Crystal  Symmetry  Case  Method  Remark  Result  experiment
Sr$_{3}$CaCl$_{4}$Br$_{4}$  #8  -  r²SCAN  -  mean electronic relative permittivity 2.859; long-wavelength refractive index (mean over directions) 1.691  -
lithium hexafluoroarsenate (LiAsF$_{6}$)  #225  on the lattice of LiPF6  r2SCAN+SOC  -  calculated band gap 6.7 eV  -
CdO  Pm-3m  -  HSE12s  -  calculated band gap 0.0 eV  CdO (Fm-3m): optical gap = 2.5 eV (direct)
LaOs$_{2}$Si$_{2}$  #139  -  HISS  -  calculated band gap 0.0 eV  -
GaAl$_{3}$P$_{2}$Bi$_{2}$  #160  -1.5% biaxial strain in the (0001) plane  GGA-PBEsol  -  lowest optical phonon at the zone centre (negative if imaginary) 23.56 cm⁻¹  -
Hf$_{2}$ZrTiO$_{8}$  #35  -2.4% biaxial strain in the (001) plane  CHGNet 0.3.0 (machine-learned potential)  -  volume 12 Å³/atom  -
Cs$_{2}$RbRhCl$_{6}$  #225  -  PET-MAD-S 1.6 (machine-learned potential)  without LO-TO splitting  highest zone-center phonon frequency 321 cm-1  -
MnCuZn$_{6}$  #123  -2% biaxial strain in the (001) plane  GGA-PBEsol  without LO-TO splitting  highest zone-center phonon frequency 237 cm-1  -
LiAgMgSiSe3Te  No. 1  -  HISS+SOC  -  calculated smallest direct gap 2.669 eV; hole mass (harmonic mean over directions) 0.892 m_e  -
CsNaMoCl6  P312  -1.2% biaxial strain in the (0001) plane  r2SCAN+rVV10  -  calculated band gap 0.2 eV  -
3R-tantalum(IV) sulfide  #160  +1% biaxial strain in the (0001) plane  HSE06+D3(BJ)  without LO-TO splitting  highest zone-center phonon frequency 421 cm-1  unstrained TaS2 (2H, P63/mmc): highest zone-centre phonon = 400 cm⁻¹ (Raman spectroscopy)
ditungsten nitride (W$_{2}$N)  #194  +1.6% biaxial strain in the (0001) plane  OFR2  -  density of states within about 0.2 eV of the Fermi level 0.687 states/eV per atom; energy relative to the unstrained cell 13.42 meV/atom; mean in-plane stress, positive in tension 11.03 GPa  -
Mg$_{4}$La$_{2}$AlInO$_{2}$  #139  -  GGA-PBEsol  -  density of states within about 0.2 eV of the Fermi level 0.235 states/eV per atom; shear modulus (Hill average) 44.42 GPa; Young's modulus (Hill average) 109.5 GPa; elastic constant C11 142.2 GPa; elastic constant C12 10.90 GPa; elastic constant C13 34.26 GPa  -
Zr$_{3}$Ti$_{3}$CuSe$_{2}$  #189  -  rev-vdW-DF2  -  density of states within about 0.2 eV of the Fermi level 0.566 states/eV per atom  -
AgInTe2  C2/m  -  r²SCAN  -  volume 27 Å³/atom  AgInTe2 (I-42d): volume = 33.02 Å³/atom (diffraction)
Al$_{7}$Sb  #187  -  r2SCAN+SOC  -  volume 18 Å³/atom  -
Na$_{2}$Mg$_{2}$Si$_{2}$O$_{7}$  #162  -  MACE-MPA-0 (machine-learned potential)  -  shear modulus (Hill average) 53.41 GPa; Young's modulus (Hill average) 138.4 GPa; elastic constant C11 213.6 GPa; elastic constant C12 73.23 GPa; elastic constant C13 43.36 GPa; elastic constant C33 268.1 GPa  -
niobium monotelluride (NbTe)  #187  -  OFR2  -  density of states within about 0.2 eV of the Fermi level 0.689 states/eV per atom; mean Fermi velocity 4.359 10⁵ m/s  -
Ba$_{2}$CuNiO$_{4}$  #12  -2% biaxial strain in the (001) plane  r²SCAN  -  net magnetic moment 0.1 μB/atom  -
Rh  P63/mmc  +2% biaxial strain in the (0001) plane  MEAM (force field)  -  volume 14 Å³/atom  unstrained Rh (Fm-3m): volume = 13.75 Å³/atom (diffraction)
Ti$_{2}$CuPtGa$_{2}$  #187  -  GGA-PBEsol  -  volume 15 Å³/atom  -
Ag2Cu2Al7In  Fmm2  -  HSE  -  bulk modulus 85 GPa  -
CaCu2SiS2Se2  Fmm2  -  HSE  -  calculated smallest direct gap 2.759 eV  -
Na$_{3}$LiCl$_{2}$I$_{2}$  #5  -  GGA-PBEsol  -  static dielectric constant 5  -
Ag2LaZn3  P6/mmm  -  r²SCAN  -  resistivity times mean free path, ρλ (along c) 13.39 10⁻¹⁶ Ω m²  -
Pt$_{2}$NiGa  #123  +4.5% shear strain between [001] and [100]  MACE-MPA-0 (machine-learned potential)  without LO-TO splitting  highest zone-center phonon frequency 216 cm-1  -
RbAg2RhF6  R-3  +0.8% biaxial strain in the (11-20) plane  SCAN+rVV10  -  calculated band gap 2.1 eV  -
V$_{2}$In$_{3}$  #12  -  r²SCAN  without LO-TO splitting  highest zone-center phonon frequency 313 cm-1  -
CsRbSr$_{2}$Bi$_{2}$  #99  -  PET-MAD-S 1.6 (machine-learned potential)  -  formation energy -0.9 eV/atom  -
rock salt strontia  -  -  PET-OMat-S (machine-learned potential)  -  volume 18 Å³/atom  volume = 17.18 Å³/atom (diffraction)
NaBiSn2O6  R3  -  r2SCAN+D3(BJ)-ATM  -  lowest optical phonon at the zone centre (negative if imaginary) 124.1 cm⁻¹; mean electronic relative permittivity 4.574; long-wavelength refractive index (mean over directions) 2.139; birefringence (extraordinary less ordinary index) -0.077  -
Ni$_{2}$CuIn  #119  -  PET-OMat-S (machine-learned potential)  -  shear modulus (Hill average) 38.26 GPa; Young's modulus (Hill average) 105.2 GPa; elastic constant C11 170.4 GPa; elastic constant C12 116.7 GPa; elastic constant C13 130.5 GPa; elastic constant C33 160.0 GPa  -